Calculated properties

Hf2Rh3Zn3 [P4mm]; PET-OMAD-S (machine-learned potential); volume: 15.3 Å^3/atom
BaSrTi2O6 [Pm], -1.5% uniaxial strain along [100]; PET-OMAD-S (machine-learned potential); volume: 12.2 Å^3/atom
WO3 [Pm-3m], under biaxial strain of -2% in the (001) plane; PET-OMAD-S (machine-learned potential); volume: 13.3 Å^3/atom; vs experiment: unstrained WO3 (P21/c): volume = 13.22 Å³/atom (diffraction)
Hf2ZrTaSe8 [P2/m], uniaxial strain ε = +0.5% along [010]; r²SCAN+D3(BJ); volume: 24.4 Å^3/atom
HfNi4Sn [F-43m], under biaxial strain of +1% in the (001) plane; GGA-PBEsol; volume: 13.3 Å^3/atom
Hf2ZrTiS8 [P2/m]; PBE+D3(BJ); volume: 20.8 Å^3/atom
LaLuO3 [Pnma], +2% uniaxial strain along [001]; GGA-PBEsol; volume: 14.5 Å^3/atom
Mg2CdZnO4 [Pm], under biaxial strain of -1.6% in the (001) plane; MACE-MPA-0 (machine-learned potential); volume: 13.1 Å^3/atom
MgCdCa8Se10 [P3m1]; GGA-PBEsol; volume: 30.0 Å^3/atom
CaAgCoAs2 [I-4m2], under biaxial strain of -0.5% in the (001) plane; GGA-PBE; volume: 19.1 Å^3/atom
CeRu2Si2 [I4/mmm], under biaxial strain of -1.5% in the (001) plane; GGA-PBEsol; volume: 16.3 Å^3/atom; vs experiment: unstrained CeRu2Si2 (I4/mmm): volume = 17.15 Å³/atom (diffraction)
YRe2SiC [Cmcm], uniaxial strain ε = -1.5% along [100]; GGA-PBEsol; volume: 15.2 Å^3/atom
diamond (C); GGA-PBE; volume: 5.7 Å^3/atom; vs experiment: volume = 5.67 Å³/atom (diffraction)
cubic BaBiO3 [Fm-3m]; vdW-DF2 (remark: doubtful); volume: 18.8 Å^3/atom; vs experiment: volume = 16.90 Å³/atom (diffraction)
CaCNAs [R3m]; RPBE+SOC; volume: 23.7 Å^3/atom
CuTe [Fm-3m]; LDA; volume: 19.6 Å^3/atom; vs experiment: CuTe (Pmmn): volume = 21.37 Å³/atom (diffraction)